First-principles data

Task: estimate the DFT-PBEsol result for CdSnAs2 (space group P-4m2).
Answer: volume 28.0 Å³/atom

As measured, Ti2Co (Fd-3m) has a volume of 12.70 Å³/atom (diffraction).
Q: What does r2SCAN+rVV10 give for Ti2Co (space group I4/mcm)?
A: The volume is 14.6 Å³/atom.